Simulation summary

Q: What does DFT (LDA) give for TaInF₅ [Immm]?
A: The volume is 18.0 Å³ per atom.

Q: What does DFT (LDA) give for TaVCSi [R3m]?
A: The density of states within about 0.2 eV of the Fermi level is 0.873 states/eV per atom.

Q: What does DFT-r2SCAN give for GeSi₂O₆ [C2] (uniaxial strain ∥ [001]: -1.5%)?
A: The mean electron effective mass is 0.53 electron masses.

Task: estimate the mBJ result for wurtzite BN ((0001)-plane biaxial strain: +1.5%, cell clamped out of plane).
Answer: mean electron effective mass 0.45 electron masses

Q: What does HSE06@PBE give for 10H-SiC [P3m1] ((0001)-plane biaxial strain: +2.4%)?
A: The computed smallest direct gap is 4.122 eV.
When unstrained SiC (3C, F-43m) is measured, the smallest direct gap is 6.0 eV (298 K).

Q: What does DFT-r2SCAN give for HfZrO₄ [Pc] (pressurized to 7.5 GPa)?
A: The computed smallest direct gap is 4.760 eV.

Task: estimate the DFT-PBEsol result for CoPt₂NiSi₄ [Pm] (pressurized to 3 GPa).
Answer: volume 13.1 Å³ per atom

Task: estimate the DFT-PBEsol result for MnFeGe₄ [I422].
Answer: density of states within about 0.2 eV of the Fermi level 0.543 states/eV per atom, spin polarisation near the Fermi level -23.63 % and largest spin moment on one atom 1.361 μB

Task: estimate the HSE06@PBE result for a sheet of GaSe (uniaxially strained in-plane by -1.5%, normal to a shortest lattice vector).
Answer: computed band gap 2.71 eV

Q: What does r2SCAN+D3(BJ) give for TlSbO₂ [P4mm] ((001)-plane biaxial strain: -0.75%)?
A: The computed band gap is 1.30 eV.

Task: estimate the PBE0 result for LaLuO3 [I4/mcm].
Answer: computed smallest direct gap 5.091 eV
In the lab, LaLuO3 (perovskite, Pnma) shows an optical gap of 5.6 eV.

Task: estimate the optB88-vdW result for CdGa₂S₄ [Fd-3m].
Answer: bulk modulus 73 GPa

Task: estimate the PBE+D3(BJ) result for HfZrSe4 [C2/m].
Answer: lowest optical phonon at the zone centre (negative if imaginary) 59.08 cm⁻¹

Q: What does DFT-PBEsol give for zinc-blende BP?
A: The volume is 11.6 Å³ per atom.
In experiments on it, the volume is 11.77 Å³/atom (diffraction).

Q: What does DFT-PBE give for PtNi3GeSi3 [Pm] (+1.5% biaxial strain in the (001) plane)?
A: The volume is 13.6 Å³ per atom.

Q: What does PET-MAD-S 1.6 (machine-learned potential) give for chalcopyrite-type LiPN₂ ((001)-plane biaxial strain: -0.5%)?
A: The volume is 9.2 Å³ per atom.
When unstrained LiPN2 (I-42d) is measured, the volume is 9.31 Å³/atom (diffraction).